DFT results

We ran DFT-r2SCAN on ThTaN3 (#62) and found that its magnetic moment is 0.0 μ_B/atom.
When Pd3P2S8 (P-3m1) is calculated with r2SCAN+rVV10, the average volume per atom is 23 Å^3/atom. As measured, it has a volume of 22.54 Å³/atom (diffraction).
We ran DFT-r2SCAN on TlCrSe2 (P63/mmc) and found that its ρ_calc is 7.32 g/cm^3, its E_coh is 3.38 eV atom⁻¹ and its D(E_F) is 0.078 per eV per atom.
We ran DFT-HSE06 on BiPdO2I (#63) and found that its theoretical direct band gap is 1.94 eV, its ρ_calc is 7.66 g/cm^3 and its energy above the lowest-energy combination of other phases is 150 meV atom⁻¹.
When PBr2Cl (#62) is calculated with r2SCAN+D4, the theoretical direct band gap is 3.67 eV.
We ran DFT-r2SCAN on KLaSiS4 (#4) and found that its B_0 is 22 GPa.
We ran r2SCAN+rVV10 on BiMgO2Br (#99) and found that its magnetic moment is 0.0 μ_B/atom.
We ran r2SCAN+U with independent particles and HSE06's gap, where absorption reaches 1 per μm on LiVO2 (#141) (gap: HSE06, wavelength: 589, thickness: 500) (remark: by direct transitions alone, 0.18 eV above the indirect gap) and found that its photon energy at α = 1 × 10⁴ cm⁻¹ is 2.87 eV.
When γ-Ag2WO4 (#227) is calculated with r2SCANh, the theoretical direct band gap is 3.03 eV, the theoretical band gap including spin-orbit coupling is 2.95 eV, the ρ_calc is 7.55 g/cm^3 and the energy above the lowest-energy combination of other phases is 11 meV atom⁻¹. Experimentally, it has a band gap of 3.21 eV (powder, diffuse reflectance). Experimentally, Ag2WO4 (high-temperature, Pnn2) has a density of 7.88 g/cm³.
We ran DFT-PBE on La4Yb3Rh4Te5 (#166) and found that its magnetic moment is 0.0 μ_B/atom.
When K3P (#194) is calculated with DFT-r2SCAN, the r2SCAN-calculated ε_inf is 5.79.
We ran r2SCAN+rVV10 on rocksalt LiF and found that its shear modulus is 60 GPa and its modulus of elasticity is 145 GPa. As measured, it has a shear modulus of 51.5 GPa (treated as isotropic solid) and a Young's modulus of 91 GPa.